Within DFT (PBE), PdNi3Ge2Si2 [Pm] (-3% uniaxial strain along [100]) is found to have a cell parameter a of 5.236 Å, a b of 3.503 Å, a unit-cell parameter c of 5.937 Å, a crystal density of 7.381 g cm⁻³, an average nearest-neighbour interatomic distance of 2.343 Å and a minimum first-shell coordination distance d_min of Ni of 2.304 Å. monoclinic NaOH [P21/m] (-2% biaxial strain in the (001) plane) was studied in DFT (PBEsol), where its cell parameter a equals 3.339 Å, its b equals 3.303 Å, its unit-cell parameter c equals 5.705 Å, its crystal density equals 2.203 g cm⁻³, its average nearest-neighbour interatomic distance equals 1.425 Å and its minimum first-shell coordination distance d_min of H equals 0.977 Å. As measured, unstrained NaOH (Cmcm) has a density of 2.03 g/cm³. Within r2SCAN meta-GGA, Laves phase CsBi₂ is found to have a cell parameter a of 9.790 Å, a crystal density of 7.800 g cm⁻³ and an average nearest-neighbour interatomic distance of 3.660 Å. Measurements on CsBi2 (Fd-3m) find a = 9.746 Å (C15). Within DFT (PBEsol), Ga₂AlP₂As [Imm2, #44] is found to have a cell parameter a of 3.901 Å, a b of 11.71 Å, a unit-cell parameter c of 5.520 Å, a crystal density of 3.994 g cm⁻³ and an average nearest-neighbour interatomic distance of 2.371 Å. W₂MoO₉ [Cmmm, #65] (-1% (001) biaxial strain) was studied in DFT (PBE), where its cell parameter a equals 7.385 Å, its b equals 12.76 Å, its unit-cell parameter c equals 3.834 Å, its crystal density equals 5.585 g cm⁻³, its average nearest-neighbour interatomic distance equals 1.905 Å and its minimum first-shell coordination distance d_min of W equals 1.906 Å. Within DFT (PBEsol), orthorhombic TiNiSi [Pnma, #62] (-1.5% (010) biaxial strain) is found to have a cell parameter a of 6.001 Å, a b of 3.677 Å, a unit-cell parameter c of 6.848 Å, a crystal density of 5.918 g cm⁻³, an average nearest-neighbour interatomic distance of 2.371 Å and a minimum first-shell coordination distance d_min of Si of 2.281 Å. In the lab, TiNiSi (Pnma) shows a = 6.148, b = 3.67, c = 7.017 Å (diffraction, on the paper's own axes). Co₂NiSi₆ [P3̄m1, #164] was studied in DFT (PBE), where its cell parameter a equals 3.791 Å, its unit-cell parameter c equals 9.349 Å, its crystal density equals 4.925 g cm⁻³, its average nearest-neighbour interatomic distance equals 2.304 Å, its minimum first-shell coordination distance d_min of Si equals 2.285 Å and its longest center-to-vertex distance in the Si coordination polyhedron equals 2.687 Å. Within PBE+U, In₂FeNiO₆ [C2/c, #15] is found to have a cell parameter a of 9.500 Å, a b of 5.410 Å, a unit-cell parameter c of 9.660 Å and an angle β between the conventional lattice vectors a and c of 114.4 deg.